Computed values

PET-OMAD-S+D3(BJ) (machine-learned potential) predicts that Ga2B3P5 (Imm2) (-2.4% uniaxial strain along [001]) has a mean atomic volume of 14.0 Å³ per atom.

DFT (LDA) gives PdPt3Si4 (No. 6) (biaxial ε∥ = +2.25%, (010) plane) a mean atomic volume of 14.9 Å³ per atom.

DFT-PBEsol gives CTiO4 (No. 216) a mean atomic volume of 16.3 Å³ per atom.

DFT-PBEsol predicts that VMoN2 (No. 123) (at a pressure of 20 GPa) has a mean atomic volume of 8.8 Å³ per atom.

PBE+D3(BJ)-ATM gives SiC (No. 119) (biaxial ε∥ = -1%, (001) plane) a mean atomic volume of 10.4 Å³ per atom. Measurements on unstrained SiC (24-layer polytype, R3m) find a volume of 10.37 Å³/atom (diffraction).

PET-OMat-S (machine-learned potential) predicts that ZrHf4C5 (No. 139) (biaxial ε∥ = +1.5%, (001) plane) has a mean atomic volume of 12.9 Å³ per atom.

PET-MAD-S 1.6 (machine-learned potential) predicts that MoLaCsO5 (No. 129) (at a pressure of 3 GPa) has a mean atomic volume of 17.5 Å³ per atom.

CHGNet 0.3.0+D3(BJ) (machine-learned potential) predicts that zinc-blende AlN (+2% uniaxial deformation along [001]) has a mean atomic volume of 10.5 Å³ per atom. As measured, unstrained AlN (P63mc) has a volume of 10.43 Å³/atom (diffraction).

DFT-PBEsol gives SnZnAc2 (No. 225) (biaxial ε∥ = +0.5%, (001) plane) a mean atomic volume of 30.9 Å³ per atom.

PET-MAD-S 1.6 (machine-learned potential) predicts that Mg3ZnO4 (Pm-3m) (-0.8% biaxial strain in the (001) plane) has a mean atomic volume of 9.3 Å³ per atom.

DFT (LDA) gives wurtzite InP (No. 186) a mean atomic volume of 24.9 Å³ per atom. Experimentally, InP (F-43m) has a volume of 25.03 Å³/atom (diffraction).

LAK predicts that CoMo2 (No. 225) has a mean atomic volume of 16.1 Å³ per atom.

DFT (LDA) predicts that 1T-CrTe2 has a mean atomic volume of 23.1 Å³ per atom.

DFT-PBEsol gives Mn4NbTa (No. 216) a mean atomic volume of 12.7 Å³ per atom.

DFT-PBE gives β-Ge3N4 (P63/m) a mean atomic volume of 13.0 Å³ per atom.

DFT-r2SCAN predicts that Pb3HfZr2O9 (Cmmm) has a mean atomic volume of 14.3 Å³ per atom.

MACE-MPA-0 (machine-learned potential) predicts that TiHfCaSrO6 (No. 82) has a mean atomic volume of 12.7 Å³ per atom.

CHGNet 0.3.0 (machine-learned potential) predicts that Ti2MgO4 (No. 227) has a mean atomic volume of 11.1 Å³ per atom.

SCAN predicts that In2Te5 (No. 87) has a mean atomic volume of 35.2 Å³ per atom. When In2Te5 (C2/c) is measured, the volume is 35.19 Å³/atom (diffraction).

DFT-r2SCAN predicts that GaMn3 (No. 223) (-0.5% uniaxial deformation along [111]) (remark: doubtful) has a mean atomic volume of 15.3 Å³ per atom.

MACE-MPA-0 (machine-learned potential) predicts that LiNbO3-type FeGaO3 (remark: not the ground state) has a mean atomic volume of 10.4 Å³ per atom.

DFT (LDA) gives InGa3Te2Se2 (P3m1) a mean atomic volume of 27.6 Å³ per atom.

rev-vdW-DF2 gives ZnPtO2 (No. 129) (biaxial ε∥ = -0.75%, (001) plane) a mean atomic volume of 12.3 Å³ per atom.

PBE+U predicts that Gd2EuF8 (No. 12) has a mean atomic volume of 14.3 Å³ per atom.

DFT-r2SCAN predicts that GeSiO4 (No. 82) (biaxial ε∥ = -2.4%, (110) plane) has a mean atomic volume of 14.8 Å³ per atom.

PET-OMat-S (machine-learned potential) predicts that Al4RhCo3 (No. 229) has a mean atomic volume of 12.2 Å³ per atom.

SevenNet-0 (machine-learned potential) predicts that V2Hf2Si3Ge (No. 6) has a mean atomic volume of 15.5 Å³ per atom.

r2SCAN+D3(BJ) predicts that In3P2Sb (No. 156) has a mean atomic volume of 28.3 Å³ per atom.

PBEsol+D3 predicts that zinc-blende CdTe (No. 216) (biaxial ε∥ = -0.75%, (001) plane) has a mean atomic volume of 32.7 Å³ per atom. Measurements on unstrained CdTe (F-43m) find a volume of 34.01 Å³/atom (diffraction).

DFT-r2SCAN gives GeO2 (No. 225) a mean atomic volume of 8.9 Å³ per atom. When GeO2 (P42/mnm) is measured, the volume is 9.20 Å³/atom (diffraction).

DFT-r2SCAN gives zinc-blende AlP (No. 216) (-1.6% uniaxial deformation along [110]) a mean atomic volume of 20.4 Å³ per atom.

optB88-vdW gives SiO2 (No. 140) a mean atomic volume of 12.0 Å³ per atom. Experiment gives SiO2 (P3121) a volume of 12.56 Å³/atom (diffraction).